Calculated properties

crystal, symmetry, case, theory, remark, result, experiment
orthorhombic LiNOSn, Pmmn, same cell size and shape as LiTiNO, DFT (PBEsol), -, incompressibility 239 GPa, -
monoclinic HfNbPt2S8, P2/m, -, r2SCAN+D3(BJ), -, density of electronic states g(E) within roughly 0.4 eV on either side of the Fermi level 0.368 states/eV per atom, -
orthorhombic BaSSe2V, Amm2, nonmagnetic calculation, r2SCAN meta-GGA, -, total energy referenced to the ferromagnetically initialised calculation 155.7 meV per V atom, -
trigonal ordered Cd0.125Zn0.875Te, P3m1, -, r2SCAN meta-GGA, -, volume 29.4 Å3/atom, -
Mn4NiCu5, P3m1, -, r2SCAN meta-GGA, not the ground state, density of electronic states g(E) within roughly 0.2 eV on either side of the Fermi level 0.564 states/eV per atom; degree of spin polarisation around EF -40.07 %; largest local spin magnetic moment μ_spin 3.824 μ_B, -
B3AlNP3, Amm2, -, MN12-SX, -, computed direct band gap 1.112 eV, -
monoclinic In2KO2Tl, Cm, -, LAK, -, computed E_gap 0.00 eV, -
Hf2Pt3Si4, P-3m1, -, vdW-DF-C09, -, computed E_gap 0.00 eV, -
tetragonal IrSc3Zn2, P4/mmm, -, r2SCAN-L, -, density of electronic states g(E) within roughly 0.2 eV on either side of the Fermi level 0.675 states/eV per atom, -
trigonal MoSe6VW, P3m1, -, DFT-LDA, -, net magnetic moment μ 0.00 μ_B/atom, -
K2YAsO4, P2/m, -, r2SCAN meta-GGA, -, hole conductivity effective mass (directional harmonic mean) 0.900 m₀; median photon energy of the optical transitions 6.552 eV, -
monoclinic AsNOTh2, Cm, -, r2SCAN meta-GGA, -, electron effective mass 0.75 m₀, -
hexagonal Al3Cu, P63/mmc, same cell size and shape as RhAl3, DFT (PBEsol), -, reflectivity at 589 nm 87.84 %; refractive index at a wavelength of 589 nm 1.296; optical extinction coefficient at a wavelength of 589 nm 6.113; refractive index at a wavelength of 193 nm 0.475; optical extinction coefficient at a wavelength of 193 nm 2.121, -
tetragonal GePrTi, P4/nmm, +1.6% equibiaxial strain in (100), DFT (PBEsol), -, c-axis length 7.875 Å; mass density 6.821 g/cc; average nearest-neighbor distance ⟨dNN⟩ 2.795 Å; minimum distance from Ti to its nearest neighbors 2.681 Å; maximum distance from Ti to its first-shell neighbors 2.845 Å; out-of-plane strain ε⊥ for the (100) orientation -2.801 %, "unstrained GePrTi (P4/nmm): a = 4.136, c = 7.913 Å (powder X-ray diffraction)"
orthorhombic IrMnZr, Imma, -, r2SCAN meta-GGA, -, net magnetic moment μ 0.00 μ_B/atom, -
zircon-type CrLuO4, -, "AFM, alternating (001) planes", r2SCAN meta-GGA, -, volume 12.8 Å3/atom, CrLuO4 (I41/amd): volume 12.71 Å³/atom (diffraction)
trigonal B2GaNP2, P3m1, -, SevenNet-0 (machine-learned potential), -, wavenumber of the lowest-lying optical phonon at the Brillouin zone centre (negative if imaginary) 95.90 cm⁻¹, -
Bi2SbTe4, Imma, -, GFN1-xTB (tight binding), -, volume 30.6 Å3/atom, -
monoclinic C2H12Ga2N2, P21/c, sheared by +0.75% between the [001] and [010] axes, rVV10, -, E_strain 0.023 meV atom⁻¹; shearing stress (τ) 0.075 GPa, -
TaRhAu, I4mm, -, r2SCAN meta-GGA, -, volume 16.3 Å3/atom, -
orthorhombic CSnTa3, Cmcm, -, r2SCAN meta-GGA, -, Debye temperature (elastic) 283.1 K, -
tetragonal AuLaSe, P4/nmm, -, r2SCAN meta-GGA, -, E_form -1.34 eV per atom, -
monoclinic AgO7ScV2, C2, under uniaxial strain of -2.4% in the [100] direction, r2SCAN meta-GGA, -, volume 13.7 Å3/atom, -
orthorhombic O2Zr, Pnma, -, r2SCAN+rVV10, -, computed direct band gap 4.864 eV, "O2Zr (monoclinic, P21/c): smallest direct gap 5.3 eV (electron energy loss spectroscopy)"
monoclinic ordered In0.625Ga0.375Te, Pm, "+1.5% biaxial strain in (001), no Poisson relaxation", DFT-LDA, -, average of the two in-plane principal stresses (tension taken as positive) 1.494 GPa, -
Pd2MnGa, Fm-3m, at 20 GPa, DFT (PBEsol), -, volume 12.9 Å3/atom, -
Mn2Fe2Pd3, Imm2, +4.5% shear strain between [100] and [010], HSE06 hybrid DFT, -, computed E_gap 0.00 eV, -
monoclinic Fe4NiPt3, C2/m, -, EAM (force field), -, incompressibility 185 GPa, -
cubic AuW3, Pm-3n, -, PET-OMat-S (machine-learned potential), -, C11 459.8 GPa; C12 149.3 GPa; C44 -10.07 GPa, -
cubic NiO, -, -0.8% equibiaxial strain in (001), WC, not the ground state, net magnetic moment μ 0.77 μ_B/atom, -
Ag2ZnSnSTe3, Cm, -, DFT (PBEsol), without LO-TO splitting, top zone-centre optical mode 279 cm⁻¹, -
monoclinic HfMo2N2Ti, Pm, sheared by +4.5% between the [001] and [010] axes, HSE06 hybrid DFT, -, density of electronic states g(E) within roughly 0.2 eV on either side of the Fermi level 0.319 states/eV per atom, -